Crystal & Symmetry & Case & Theory & Remark & Result & experimental value \\
\hline
ordered SnS0.5Se0.5 & Pmn2_1, No. 31 & - & LDA (VWN) & - & theoretical Eg 0.52 eV & - \\
HfMoO5 & C2/m, No. 12 & Cm ordering, 86% unlike pairs & DFT-r2SCAN & doubtful & harmonic mean of the directional hole effective masses 1.981 m₀ & - \\
Re2N & P63/mmc & - & LAK & - & DOS within ~0.2 eV of EF 0.334 states/eV per atom & - \\
LaBiAl2O6 & P42/mcm & -1% biaxial strain in the (001) plane & HSE06@PBE & - & theoretical smallest valence-to-conduction band gap at the same k-point 4.355 eV & - \\
Na2LiS3 & Amm2 & +2% biaxial strain in the (001) plane & DFT-PBEsol & - & harmonic mean of the directional hole effective masses 0.884 m₀; strain energy Es 2.790 meV per atom; ⟨σ∥⟩ (tension positive) 1.228 GPa & - \\
YCd4PO4 & P4/mmm & - & DFT-r2SCAN & - & theoretical smallest valence-to-conduction band gap at the same k-point 0.608 eV & - \\
Sc3InAlN5 & C2/m & - & DFT-PBE & - & average volume per atom 11.2 Å³ per atom & - \\
Mg2H2SiO5 & Imm2, No. 44 & - & MACE-MPA-0 (machine-learned potential) & without LO-TO splitting & top zone-centre optical mode 3595 cm⁻¹ & - \\
8H-ZnS & - & under biaxial strain of -4.5% in the (0001) plane, other dimensions fixed & DFT-PBEsol & without LO-TO splitting & top zone-centre optical mode 383 cm⁻¹ & unstrained ZnS (F-43m): highest zone-centre phonon 277 cm⁻¹ (Raman scattering at room temperature) \\
TaMo & R-3m & +1.5% biaxial strain in the (0001) plane & DFT-r2SCAN & - & DOS within ~0.2 eV of EF 0.782 states/eV per atom; ⟨σ∥⟩ (tension positive) 4.602 GPa & - \\
ordered Ga0.8Al0.2As0.2Sb0.8 & Cm, No. 8 & - & DFT-PBE & - & ρ 5.009 g/cm^3; average nearest-neighbor distance ⟨dNN⟩ 2.616 Å; lattice parameter a 14.36 Å; b lattice parameter 4.338 Å; lattice parameter c 10.62 Å; lattice parameter β (conventional cell) 119.5 degrees & - \\
In4Ga4P5As3 & Cm & - & MS2 & - & average electron effective mass 0.06 m₀ & - \\